{"formula": "α-RbN3", "sg": "I4/mcm", "measured": "formation enthalpy -3.766 kJ/mol (298.15 K, National Bureau of Standards evaluation of thermochemical measurements)", "xc": "r2SCAN+rVV10", "ΔE_f [eV atom⁻¹]": -0.25}
{"formula": "GaTeCl", "sg": "Pnnm", "xc": "HSE06", "calculated direct gap E_g^dir [eV]": 3.16}
{"formula": "V2MnAg2SrO8", "sg": "C2/c, monoclinic", "case": "transition: Curie", "xc": "HSE06 fit to orders, Monte Carlo", "Curie temperature T_C from exchange parameters fitted to HSE06 energies of magnetic configurations [K]": 1}
{"formula": "C2N2", "sg": "Pbca", "xc": "r2SCAN", "ΔE_f [eV atom⁻¹]": 0.73}
{"formula": "Cs2NaCO3F", "sg": "C2, monoclinic", "xc": "diffusion Monte Carlo on cohesion (with LDA's fixed nodes)", "DMC cohesive energy [eV atom⁻¹]": 4.48}
{"formula": "(111)-oriented zincblende GeSi surface", "xc": "r2SCAN", "remark": "may be polar", "surface energy γ [J m⁻²]": 1.59}
{"formula": "NbAg3Te4", "sg": "P-43m, cubic", "xc": "r2SCAN+rVV10", "ΔE_f [eV atom⁻¹]": -0.25}
{"formula": "MnGa2F6", "sg": "C2/c", "case": "(30-1) surface", "xc": "r2SCAN+U", "surface energy γ [J m⁻²]": 0.52}